- ordered LaAl0.5In0.5O (P4mm): MACE-MPA-0 (machine-learned potential) volume 22.9 Å³ per atom
- BaGeTe3 (P-1): GGA-PBEsol volume 35.5 Å³ per atom
- BeLi2Si (Imm2): HSE volume 11.6 Å³ per atom
- Sn4PdNi2 (C2/m): HISS volume 18.7 Å³ per atom
- CeTeCl (P4/nmm): GGA-PBEsol volume 26.3 Å³ per atom
- NbAgRb2S4 (Fddd): GGA-PBEsol volume 28.8 Å³ per atom [experimental value: volume 29.60 Å³/atom (diffraction)]
- NiZn5Se8 (F-43m): r²SCAN volume 20.8 Å³ per atom
- Mn4V5Ti (P4/mmm): PET-OMat-S (machine-learned potential) volume 12.5 Å³ per atom
- La4IrZn3 (Fmmm): GGA-PBEsol volume 24.2 Å³ per atom
- chromium diphosphide (C2/m): PET-OMat-S (machine-learned potential) volume 12.6 Å³ per atom
- Ru4Pd4Sb3As (P-43m): r²SCAN volume 17.8 Å³ per atom
- ordered Ir2Te0.75S2.25 (P1): GGA-PBEsol volume 17.2 Å³ per atom
- cubic barium zirconate: MACE-MPA-0 (machine-learned potential) volume 15.4 Å³ per atom [experimental value: volume 14.73 Å³/atom (diffraction)]
- Mn2IrN (P-6m2): MACE-MPA-0 (machine-learned potential) volume 10.6 Å³ per atom
- cadmium telluride (Pbca): r2SCAN+rVV10 volume 34.9 Å³ per atom [experimental value: CdTe (F-43m): volume 34.01 Å³/atom (diffraction)]
- InPd7Ge2 (I4/mmm): GGA-PBEsol volume 15.9 Å³ per atom
- Pd5Pt (C2/m): MACE-MPA-0 (machine-learned potential) volume 15.5 Å³ per atom
- Cs2RbIn9 (I-4m2): r²SCAN volume 35.6 Å³ per atom
- AuHf6As2 (P-62m): MACE-MPA-0 (machine-learned potential) volume 19.7 Å³ per atom
- NbCoGe (P63mc): GGA-PBEsol volume 14.2 Å³ per atom
- CoFeSr2N4 (Cmc21): optPBE-vdW volume 14.2 Å³ per atom
- GaCd2NO2 (Cmc21): GGA-PBEsol volume 14.4 Å³ per atom
- ordered Cd0.5Zn0.5S0.75Se0.25 (R3m): Stillinger-Weber (force field) volume 23.1 Å³ per atom
- Zn4Au4La2MgLi (C2/m): GGA-PBEsol volume 19.5 Å³ per atom